Calculated properties

Q: What does r²SCAN+rVV10 give for tetragonal HgBeTe2 in #122?
A: The cell volume per atom is 27.8 Å³ per atom.

Q: What does DFT (r2SCAN) give for the rhombohedral KBa3Pt8 (10-11) surface in #160?
A: The surface formation energy is 1.02 J/m^2.

Q: What does DFT (r2SCAN) give for a dilute Cu solute in ScTi9N9 in P-1?
A: The copper heat of solution is 2.72 eV, the heat of solution of copper at its solubility limit is 2.72 eV, the misfit volume of Cu is 0.5 Å^3 and the solution enthalpy difference (at saturation minus from the element) is 0.00 eV.

Q: What does DFT-PBEsol give for Ga2AsSe in P4/mmm?
A: The D_calc is 6.36 g cm⁻³, the energy above the lowest-energy combination of other phases is 180 meV/atom and the density of states at the Fermi level is 0.26 per eV per atom.

Task: estimate the DFT (r2SCAN) result for the hexagonal Sc4InN3 (10-12) surface in #194.
Answer: work function φ 3.07 eV

Q: What does hybrid DFT (HSE06) give for tetragonal AgIn3Sb2Te2 in #115?
A: The theoretical smallest direct band-gap energy Eg,dir is 0.39 eV and the theoretical band gap including spin-orbit coupling is 0.16 eV.

Task: estimate the DFT (r2SCAN) result for the tetragonal ZrPt2In7 (116) surface in #139.
Answer: surface formation energy 0.86 J/m^2

Q: What does r²SCAN+U give for cubic Y2Ru2O7 (yttrium ruthenate) in #227 (remark: the magnetic order is undecided)?
A: The largest site-resolved magnetic moment is 1.28 μB and the magnetisation μ0M is 0.00 T.
In experiments on it, the ordered moment is 1.36 μB (cubic pyrochlore, for Ru, neutron powder diffraction).

Task: estimate the r²SCAN+rVV10 result for the monoclinic Cu2CdGeTeS3 (001) surface in #8.
Answer: surface formation energy 0.47 J/m^2

Task: estimate the r²SCAN+rVV10 result for Ba2Ta2O7 in Immm.
Answer: incompressibility 127 GPa

Q: What does DFT (r2SCAN) give for rhombohedral Fe2Co2Al in #166?
A: The E_form of the lowest-energy stoichiometric antisite pair is 0.35 eV.

Task: estimate the DFT (r2SCAN) result for the (301) surface of BaAg5In in I-4m2.
Answer: surface formation energy 0.72 J/m^2

Q: What does DFT (r2SCAN) give for hexagonal Ba2Mn2Bi2O in #194?
A: The degree of flatness of the equilibrium particle shape is 1.

Task: estimate the hybrid DFT (HSE06) result for hexagonal RbHg(NO3)Cl2 in #194.
Answer: theoretical smallest direct band-gap energy Eg,dir 5.12 eV

Q: What does r²SCAN+rVV10 give for the monoclinic BaSb2 (310) surface in #11?
A: The surface formation energy is 0.62 J/m^2.

Task: estimate the DFT (r2SCAN) result for the C14 NbMn2 (10-10) surface.
Answer: surface formation energy 2.24 J/m^2

Task: estimate the DFT (r2SCAN) result for monoclinic Ag3AuCd in #11.
Answer: incompressibility 106 GPa

Q: What does a hydrogen-like model (on r²SCAN+rVV10's band mass) give for nitrogen on the tellurium site (N_{Te}) in cubic Cd4Te3Se in #215 (remark: a hydrogen-like estimate)?
A: The depth of the deepest CTL from the closest band edge is 0.08 eV and the ionisation energy of the N acceptor (EA − E_VBM) is 0.08 eV.

Q: What does hybrid DFT (HSE06) give for monoclinic K2PbTe2 in #15?
A: The theoretical electronic band gap is 1.83 eV.

Task: estimate the r²SCAN+rVV10 result for triclinic CoIn3Al8Sb12 in #1.
Answer: cell volume per atom 30.1 Å³ per atom

Q: What does r²SCAN+U+rVV10 give for spinel cadmium ferrite?
A: The D_calc is 5.80 g cm⁻³ and the energy above the lowest-energy combination of other phases is 27 meV/atom.
In the lab, it shows a density of 5.76 g/cm³ (spinel, X-ray density).

Q: What does DFT (r2SCAN) give for the (001) surface of Ag2Al2TeS3 in C2?
A: The surface formation energy is 0.38 J/m^2.

Q: What does r²SCAN+rVV10 give for Ir3S8 in R-3?
A: The largest site-resolved magnetic moment is 0.21 μB, the magnetisation μ0M is 0.00 T and the E(lowest non-FM order) − E(FM) is -17 meV per magnetic atom.

Q: What does r²SCAN+rVV10 give for the orthorhombic HgCd2Se2S (110) surface in #36?
A: The electron affinity (semilocal DFT) is 5.17 eV and the semilocal ionisation potential IP = E_vac − EV is 5.82 eV.

Task: estimate the DFT (r2SCAN) result for rhombohedral MgCN2 (magnesium cyanamide) in #166.
Answer: energy separation to the next conduction band at the CBM 3.37 eV, minimum energy spacing between the highest and second-highest valence bands near the band edge 0.00 eV, hole effective mass in the lightest direction 1.42 m0, maximum eigenvalue of the hole effective-mass tensor 1.68 m0, abs(Ev↑ − Ev↓) 0.00 eV and splitting between the top two valence bands at the VBM 0.00 eV

Task: estimate the r²SCAN+U+rVV10 result for the (10-10) surface of Ni3Ge2O5(OH)4 in P31m.
Answer: ionization energy 6.52 eV

Q: What does DFT (r2SCAN) give for the (103) surface of Y2Ge5 in Pmmn?
A: The work function φ is 4.18 eV.

Q: What does r²SCAN+rVV10 give for the (102) surface of Sc3SbS in Pnma?
A: The work function φ is 3.76 eV.

Q: What does r²SCAN+rVV10 give for tetragonal Ge5Te4Se in #139?
A: The shear modulus G is 45 GPa and the modulus of elasticity is 106 GPa.

Q: What does DFT (r2SCAN) give for Sr2GeN2 in Cmce?
A: The D_calc is 4.87 g cm⁻³, the energy above the lowest-energy combination of other phases is 7 meV/atom, the crystal binding energy relative to isolated atoms is 4.22 eV/atom and the density of states at the Fermi level is 0.05 per eV per atom.

Task: estimate the hybrid DFT (HSE06) result for tetragonal MgHgCd2Se4 in #121.
Answer: cell volume per atom 28.4 Å³ per atom

Q: What does DFT (r2SCAN) give for the trigonal TiIrZn (0001) surface in #164?
A: The surface formation energy is 1.74 J/m^2.